DFT results

Be₂CuBS₄ (No. 121); HSE06; mean atomic volume 14.2 Å³ per atom
BaTl₂F₄ (No. 139); r²SCAN; enthalpy of formation -2.86 eV atom⁻¹
RbTi2O2F5 (Pmmm); r²SCAN; total magnetic moment per atom 0.00 Bohr magnetons per atom
K₂GeP₂ (No. 72); r²SCAN+rVV10; mean atomic volume 27.9 Å³ per atom
TiHfPb₂O₆ (No. 107); r²SCAN; conduction-band density of states effective mass 2.34 m_0; lightest principal electron mass 0.73 m_0; effective electron mass m_n* in the direction of largest mass 35.63 m_0; energy separation to the next conduction band at the CBM 0.63 eV; density of states effective mass of holes m_dh 1.00 m_0; minimum eigenvalue of the hole effective-mass tensor 0.47 m_0
Bi₄PbHg₃Li₂ (No. 123), wavelength: 633, thickness: 10; GGA-PBEsol; minimum plasma frequency over polarization directions 4.99 eV; middle principal plasma frequency normalised by the highest 1; transparency bandwidth above the lowest plasmon energy 0.00 eV; R(633 nm) 90 %; plasmonic figure of merit −ε′/ε″ at 633 nm 3.14; L* colour parameter 95
AuGeAs (No. 160); optB86b-vdW; volumetric mass density 7.83 g/cm3; decomposition energy ΔE_d (compound minus competing phases) 92 meV per atom
CuYBaTe₃ (No. 63); r²SCAN+rVV10; total magnetic moment per atom 0.00 Bohr magnetons per atom
LiCa2Ta3O10 (I-4m2); HSE06; calculated minimum vertical gap between the valence and conduction bands 4.13 eV
RhThP (No. 194); r²SCAN; enthalpy of formation -1.45 eV atom⁻¹
OsNiLuH₆ (No. 160); r²SCAN; minimum optical vibrational frequency 111 cm-1; highest Γ-point phonon frequency without LO–TO splitting 2035 cm-1; vibrational frequency of hydrogen moving in phase with its own copies 1234 cm-1
AlGa₂NaF₆ (No. 225); HSE06; calculated VBM–CBM gap 5.14 eV
NaLi2InP2 (I-42d); r²SCAN; mean atomic volume 20.2 Å³ per atom
NiTe (No. 160); GGA-PBEsol; intrinsic resistivity at 300 K 24.2 μΩ-cm
VNbK₂O₆ (No. 38); r²SCAN; enthalpy of formation -2.62 eV atom⁻¹
NiSi2P3 (Imm2); r²SCAN; electrical resistivity due to phonon scattering at 300 K in the direction of highest conductivity, calculated with r²SCAN 22.02 μΩ-cm; resistivity ratio of the least conductive to the most conductive direction at the r2SCAN level 2.37; r2SCAN electron-phonon resistivity at 77 K in the Ziman approximation 5.08 μΩ-cm; temperature coefficient of the phonon-limited resistivity at 300 K 0.39 % per K; Drude mean free time of electrons at 300 K from the r2SCAN functional 20.6 fs; r2SCAN plasma frequency 2.63 eV
GaCs₃Te₃ (No. 176); r²SCAN; decomposition energy ΔE_d (compound minus competing phases) 53 meV per atom
CsICl2 (Pnma); r²SCAN+rVV10; enthalpy of formation -1.38 eV atom⁻¹; vs experiment: CsICl2 (R-3m): formation enthalpy -511 kJ/mol (powder, reaction calorimetry with aqueous silver nitrate)
AlGaPt₂Ta₂ (No. 115); HSE06; mean atomic volume 18.2 Å³ per atom
ZrS₃C₂N₂ (No. 2); a learned potential, harmonic, on a structure that the potential relaxed and DFT didn't; MLIP-predicted lowest ω_opt(Γ) (< 0 if imaginary) 52 cm-1; highest zone-centre mode wavenumber from an ML force field neglecting LO/TO splitting 2125 cm-1; minimum phonon frequency over cell-doubling q-points with a machine-learned interatomic potential (negative values denote imaginary frequencies) 22 cm-1; wavenumber of the largest imaginary mode from a machine-learned force field (written as negative, 0 if absent) 0 cm-1; phonon ω_max (MLIP) 2165 cm-1; first moment of the normalised phonon DOS from a machine-learned potential 442 cm-1
Mg₇Y₆Ba₂ (No. 139); r²SCAN; max. atomic moment 0.18 μ_B; μ_0M 0.04 T; absolute spin polarisation at the Fermi level 1 %; energy advantage of parallel spin alignment over the best alternative arrangement 7.2 meV per magnetic atom
AlAgCs₂I₆ (No. 225); HSE06; calculated minimum vertical gap between the valence and conduction bands 0.81 eV
IrCeN (No. 131); r²SCAN; mean atomic volume 17.3 Å³ per atom
ZnLiSb (No. 216); r²SCAN; enthalpy of formation -0.45 eV atom⁻¹